intermetallic MgZnCu (Imma) (+3.6% uniaxial strain along [100]) was studied in PBE+D3(BJ), where its density of electronic states g(E) within roughly 0.2 eV on either side of the Fermi level equals 0.240 states/eV per atom and its σ (uniaxial, tension positive) equals 4.753 GPa. α-NiS (P63/mmc) was studied in r2SCAN, where its D_calc equals 5.727 g/cc, its mean nearest-neighbour distance equals 2.363 Å, its lattice parameter a equals 3.413 Å, its c-axis lattice parameter equals 5.216 Å and its mean distance between the nickel site and the 6 closest atoms equals 2.363 Å. Measurements on it find a density of 5.5 g/cm³ (NiAs type) and a = 3.43 Å (β, hP4). barium titanium vanadium oxide (BaTiV2O8) (I-4m2) was studied in LDA, where its me* equals 1.09 m0. Within optB88-vdW, W4S5Se3 (Pm) (Pm order with 46% unlike pairs) (remark: doubtful: it includes the strain energy of another functional's geometry) is found to have a relative energy vs. the Pm ordering with 25% heteroatomic pairs of -3.363 meV/atom. intermetallic Ti5Nb (Pmm2) was studied in PBEsol, where its density of electronic states g(E) within roughly 0.2 eV on either side of the Fermi level equals 1.196 states/eV per atom. A 2D form of nickel telluride (NiTe) was studied in RPBE, where its WF equals 4.4 eV. Within PET-OMAD-S (machine-learned potential), CdZnAsCl (R3m) is found to have a modulus of rigidity (Hill average) of 12.38 GPa, a Hill-averaged Young's modulus of 32.56 GPa, an elastic tensor component C11 of 82.63 GPa, an elastic tensor component C12 of 42.69 GPa, an elastic tensor component C13 of 9.66 GPa and an elastic tensor component C33 of 28.08 GPa. Within PBE0@PBE, gallium aluminum nitride (GaAl2N3) (Cmc2_1) (+3% shear strain between [010] and [100]) is found to have a computed Eg^dir of 5.412 eV. As measured, GaAl2N3 (alloy, P63mc) has a band gap of 4.87 eV (film, optical transmittance and reflectance). Al2AsPO8 (P222) was studied in PBE+D3(BJ), where its lattice parameter a equals 4.802 Å, its b equals 5.052 Å, its c-axis lattice parameter equals 7.239 Å, its D_calc equals 2.722 g/cc, its mean nearest-neighbour distance equals 1.684 Å and its shortest P–neighbor distance in the first coordination shell equals 1.571 Å. Within EAM (force field), intermetallic PtNiCu2 (C2/m) (+1.5% biaxial strain in the (010) plane) is found to have a mean atomic volume of 12 Å³/atom. Sc3BBi (Pm-3m) was studied in revTPSS, where its density of electronic states g(E) within roughly 0.2 eV on either side of the Fermi level equals 0.523 states/eV per atom. Within PBE, potassium titanium selenide (K4TiSe4) (P-43m) (remark: doubtful: it includes the strain energy of another functional's geometry) is found to have a ΔHf of -1.2 eV/atom. HgZn2SeTe2 (P3m1) was studied in PBEsol (remark: doubtful), where its modulus of rigidity (Hill average) equals 17.08 GPa, its Hill-averaged Young's modulus equals 45.94 GPa, its elastic tensor component C11 equals 71.45 GPa, its elastic tensor component C12 equals 39.83 GPa, its elastic tensor component C13 equals 32.82 GPa and its elastic tensor component C33 equals 92.47 GPa. Within MACE-MPA-0 (machine-learned potential), mercury telluride (HgTe) (F-43m) (+1.6% uniaxial strain along [110]) is found to have a mean atomic volume of 37 Å³/atom. Experiment gives unstrained HgTe (F-43m) a volume of 33.70 Å³/atom (diffraction). Nb3CN2 (C2/m) (-2.25% biaxial strain in the (001) plane, other dimensions held) was studied in PBE, where its density of electronic states g(E) within roughly 0.4 eV on either side of the Fermi level equals 0.408 states/eV per atom, its E_strained − E_unstrained equals 26.69 meV/atom and its average in-plane normal stress (+ tensile, − compressive) equals -18.26 GPa. NbSnTe4 (P3m1) (-0.75% biaxial strain in the (0001) plane) was studied in rVV10, where its mean atomic volume equals 31 Å³/atom.